Calculated properties

Q: What does HSE06@PBE give for a neutral vacant Se site (site 2 of 3) in Mg2SSe (No. 8) (36 atoms/cell)?
A: The calculated width of the largest electronic gap close to EF is 2.473 eV and the calculated energy of the lowest unoccupied state relative to the highest occupied state is 2.473 eV.

Task: estimate the PBE result for the (11-20) surface plane of CdSiN2 (No. 160) (6.3 Å slab).
Answer: valence band maximum below the vacuum level 5.2 eV

Task: estimate the r2SCAN result for the (11-20) surface of SrGe2 (P-3m1) (6.2 Å film).
Answer: calculated electronic band gap 0.0 eV

Task: estimate the r2SCAN result for the (110) surface plane of PdAsSe (No. 198) (4.3 Å slab).
Answer: electron affinity (EA) 4.9 eV

In the lab, bulk MgO (Fm-3m) shows a band gap of 7.8 eV (direct).
Task: estimate the PBEsol result for the (11-20) surface plane of wurtzite MgO (No. 186) (6.6 Å slab).
Answer: calculated minimum vertical band gap 3.077 eV

Q: What does rVV10 give for a 2D sheet of Sc2Se2Te (No. 166) (2L)?
A: The mean distance to the closest neighbouring atom is 2.725 angstrom, the height difference Δz between the highest and lowest atoms is 16.20 angstrom and the average interlayer spacing is 9.652 angstrom.

Task: estimate the PET-OMat-S (machine-learned potential) result for intermetallic Ti2Rh3Co3 (No. 115).
Answer: heat of formation -0.4 eV atom⁻¹

Q: What does PBE give for a S dopant on a N site in SnMg2SiN4 (No. 82) (1 in every 20 substituted)?
A: The lattice parameter a is 4.794 angstrom, the lattice parameter c is 9.033 angstrom, the avg. dopant–NN distance is 2.219 angstrom and the ΔV/V (per-atom volumes) is 3.851 %.

Q: What does PBE give for the (100) surface plane of palladium nickel germanide (PdNiGe2) (No. 31) (5.2 Å slab) (remark: doubtful: it includes the strain energy of another functional's geometry)?
A: The γ_surf is 1.1 J/m^2.

When TiSi2 (Fddd) is measured, the work function is 3.95 eV.
Task: estimate the LDA result for the (001) surface plane of C54 TiSi2 (No. 70) (4.3 Å slab).
Answer: workfunction 4.0 eV

Task: estimate the vdW-DF-cx result for the (110) surface plane of BPC2 (No. 17) (5.7 Å slab).
Answer: calculated electronic band gap 0.2 eV

Q: What does PET-MAD-S 1.6 (machine-learned potential) give for hafnium zirconium titanium oxide (HfZrTi2O8) (No. 3)?
A: The excess enthalpy over a mechanical mixture of P2/c ZrTiO4 and P2/c HfTiO4 is 0.423 meV atom⁻¹.

Task: estimate the PET-OMAD-S (machine-learned potential) result for Ga3In3P3SbAs2 (No. 8).
Answer: bulk modulus K 59 GPa

Task: estimate the PBEsol result for NiPdGeSi (No. 31).
Answer: lattice parameter a 3.446 angstrom, lattice parameter b 5.456 angstrom, lattice parameter c 5.914 angstrom, ρ 7.939 g/cm³, mean distance to the closest neighbouring atom 2.363 angstrom and smallest interatomic separation 2.325 angstrom

Q: What does MACE-MPA-0 (machine-learned potential) give for Al6AsP2Sb3 (P31m)?
A: The volume per atom is 25 Å3/atom.

Q: What does PBE give for Ti5CN4 (No. 71)?
A: The lattice parameter a is 3.014 angstrom, the lattice parameter b is 4.264 angstrom, the lattice parameter c is 15.07 angstrom, the ρ is 5.269 g/cm³, the mean distance to the closest neighbouring atom is 2.123 angstrom and the smallest interatomic separation is 2.120 angstrom.

Task: estimate the PBEsol result for an O dopant on a N site in tantalum nitride (Ta2N) (No. 164) (1 in every 9 substituted).
Answer: ΔE_sub 0.0 eV

Measurements on TaC (Fm-3m) find a work function of 3.8 eV.
Task: estimate the PBEsol result for the (110) surface plane of B1 TaC (6.3 Å slab).
Answer: workfunction 4.3 eV

Q: What does optB86b-vdW give for the (110) surface plane of rock-salt ScS (No. 225) (7.3 Å slab)?
A: The D(E) averaged from about 0.2 eV below to about 0.2 eV above EF is 0.627 states/eV per atom.

Task: estimate the PBE+D3(BJ) result for a 2D sheet of ZnCdCl2Br2 (No. 8) (2L).
Answer: calculated electronic band gap 3.3 eV

Q: What does PBE give for an Ag dopant on a Mg site in magnesium cadmium arsenide (Mg2CdAs2) (No. 115) (12.5% Ag doping)?
A: The lattice parameter a is 3.919 angstrom, the lattice parameter c is 7.180 angstrom, the average distance from the dopant site to its 11 nearest neighbors is 3.104 angstrom and the ΔV/V (per-atom volumes) is -0.294 %.

Task: estimate the SevenNet-0 (machine-learned potential) result for a F dopant on an O site in hafnium oxide (Hf3O) (No. 167) (1 in every 8 substituted).
Answer: ΔE_sub 1.5 eV

Q: What does r2SCAN give for the (001) surface of Ni3Sn4 (C2/m) (5.0 Å film)?
A: The γ_surf is 0.9 J/m^2.

Task: estimate the HSE06 result for a sheet of TiPBr (P3m1) (1 layer).
Answer: calculated electronic band gap 2.2 eV

Q: What does PBEsol+D3 give for a Hg dopant on an In site in a sheet of indium gallium selenide (InGa3Se4) (1 in every 4 substituted) (remark: doubtful: a missing or small moment may come from starting with too little spin, or none)?
A: The workfunction is 5.3 eV.

Q: What does LDA give for Sn3Se2S4 (P-1)?
A: The calculated electronic band gap is 0.7 eV.

Q: What does SevenNet-l3i5 (machine-learned potential) give for calcium iridium oxide (CaIrO3) (No. 63)?
A: The heat of formation is -1.7 eV atom⁻¹.

Experimentally, In (I4/mmm) has a volume of 25.49 Å³/atom (diffraction).
Task: estimate the PBE result for bcc In.
Answer: volume per atom 28 Å3/atom

Task: estimate the PBE+D3(BJ) result for In2TeSe (No. 160).
Answer: Voigt–Reuss–Hill shear modulus 14.29 GPa, polycrystalline Young's modulus (Hill) 36.04 GPa, C11 56.62 GPa, C12 17.71 GPa, C13 12.99 GPa and C33 34.16 GPa

Q: What does PBE+D3(BJ) give for a 2D sheet of titanium sulfide (TiS2) (No. 164) (2L)?
A: The workfunction is 5.8 eV.

Task: estimate the LDA result for a (001)-oriented slab of intermetallic NiFe (~9 Å thick ({110} of the parent cubic lattice)).
Answer: magnetization M 1.7 μB per atom

Q: What does PBEsol give for ScGa3In2N6 (Pm)?
A: The ρ is 7.242 g/cm³, the mean distance to the closest neighbouring atom is 2.114 angstrom, the lattice parameter a is 5.465 angstrom, the lattice parameter b is 3.122 angstrom, the lattice parameter c is 7.630 angstrom and the cell angle beta (conventional cell) is 90.33 °.